| compound | symmetry | case | method | remark | result | measured |
|---|---|---|---|---|---|---|
| HfS2 | P63mc | - | PET-OMAD-S+D3(BJ) (machine-learned potential) | - | volume 20.6 Å3/atom | - |
| InGaAlAs3 | Imm2 | (100) surface, 4.1 Å film | DFT-LDA | doubtful: it includes the strain energy of another functional's geometry | E$_{surf}$ 0.68 J m-2 | - |
| yttrium indium oxide Y$_{7}$InO$_{12}$ | Pm, #6 | - | DFT (PBEsol) | - | formation energy per atom -3.36 eV/atom | - |
| LiAlO2 | P41212 | Co substituting for Al, 1 in 8 | DFT-LDA | doubtful: it includes the strain energy of another functional's geometry | substitution energy 6.76 eV | - |
| aluminum indium oxide AlInO$_{3}$ | R32, #155 | point defect V$_{In}^{0}$, 40-atom cell | DFT (r2SCAN) | - | total spin moment per cell 3 μB; largest local spin magnetic moment μ$_{spin}$ 0.464 μB | - |
| intermetallic Ni$_{2}$In$_{3}$(0001) | P-3m1, #164 | 21.5 Å film | r2SCAN+SOC | - | near-Fermi-level density of states (DOS, window half-width ≈ 0.2 eV) 0.328 states/eV per atom | - |
| RhWO$_{2}$S$_{2}$(010) | Cmmm, #65 | 12.0 Å film | DFT (PBEsol) | - | work function Φ 5.58 eV | - |
| ordered W$_{0.5}$Mo$_{0.5}$Si$_{2}$(100) | C2/m, #12 | 15.7 Å film | DFT (PBE) | - | mean nearest-neighbour distance 2.579 Å; geometric slab thickness excluding atomic radii 14.26 Å; shortest interatomic contact 2.531 Å | - |
| zinc-blende GaN | F-43m | - | PBEsol+D3(BJ) | - | calculated energy band gap 1.84 eV | band gap 3.3 eV (zincblende, 0 K) |
| cesium tin chloride CsSn$_{2}$Cl$_{5}$ | I4/mcm, #140 | - | DFT (r2SCAN) | - | volume 31.7 Å3/atom | volume 30.91 Å³/atom (diffraction) |
| rock-salt ZnO | Fm-3m | (001) surface, 14.9 Å film | HSE06@PBE | - | E$_{vac}$ − E$_{VBM}$ 6.53 eV | ZnO (P63mc): ionisation energy 7.82 eV (photoemission threshold) |
| ordered Sc$_{0.5}$In$_{0.5}$N(110) | P4/mmm, #123 | 6.8 Å film | DFT (PBEsol) | - | E$_{surf}$ 1.06 J m-2 | - |
| cesium palladium selenide Cs$_{2}$Pd$_{3}$Se$_{4}$ | Fmmm, #69 | - | DFT (r2SCAN) | - | volume 29.6 Å3/atom | - |
| FeIBr | - | sheet | DFT-LDA | doubtful | work function Φ 5.08 eV | - |
| Ca6Ag6SbAsP4 | P-6 | - | DFT (r2SCAN) | - | formation energy per atom -0.85 eV/atom | - |
| fcc Au | - | - | DFT-LDA | - | near-Fermi-level density of states (DOS, window half-width ≈ 0.4 eV) 0.312 states/eV per atom | - |
| wolframite-type ScTaO$_{4}$ | - | point defect V$_{O}^{0}$ (next to 2 Sc and 1 Ta), 24-atom cell | DFT (r2SCAN) | - | average outward breathing displacement of the defect's nearest neighbours -0.020 Å; maximum change in position of a host atom 0.057 Å | - |
| titanium chromium nitride TiCrN$_{2}$ | P4/mmm, #123 | (110) surface, 4.2 Å film | DFT (PBEsol) | - | E$_{surf}$ 1.35 J m-2 | - |
| platinum sulfide PtS$_{2}$ | P-3m1, #164 | nanosheet, 1 layer | rev-vdW-DF2 | - | electron effective mass 0.38 m₀ | - |
| wurtzite InSb(11-20) | - | 7.0 Å film | MACE-MPA-0+D3(BJ) (machine-learned potential) | - | E$_{surf}$ 0.53 J m-2 | - |
| fcc Ir(110) | - | 8.1 Å film | MEAM (force field) | - | E$_{surf}$ 3.06 J m-2 | - |
| Ga2AlAsSb2 | Imm2 | neutral Sb-on-Al antisite, 30-atom cell, from the pure elements | PW91 | doubtful: it includes the strain energy of another functional's geometry | formation energy 2.06 eV | - |
| monoclinic SSe<sub>2</sub>TeW<sub>2</sub> | Pm | - | rev-vdW-DF2 | - | formation energy referenced to the Pm phases of WSSe and WTeSe 12.46 meV/atom | - |
| ordered Hg$_{0.5}$Mg$_{0.5}$Se | P6$_{3}$mc, #186 | point defect Te$_{Se}$ (next to 1 Hg and 3 Mg), 1 in 16 | DFT (r2SCAN) | - | substitution energy 0.71 eV | - |